Calculated properties

We ran DFT-r2SCAN on Cu7 Zn1 in Fm-3m and found that its ρ(300 K) is 2.6 uOhm cm. As measured, MnFe2Si (Fm-3m) has a volume of 10.92 Å³/atom (diffraction). When MnFe2Si in Fm-3m is calculated with AM05, the cell volume per atom is 10.5 Å3/atom. When As6 Hf4 Pb1 Sn1 in I-42m (+1.6% biaxial strain in the (100) plane) is calculated with optB88-vdW (remark: doubtful), the electronic density of states near the Fermi level (within about 0.4 eV) is 0.411 states/eV per atom. We ran r2SCAN+rVV10 on Al5 Co1 Ta1 Ti1 in P4/mmm (remark: not the ground state) and found that its calculated band-gap energy is 0.00 eV.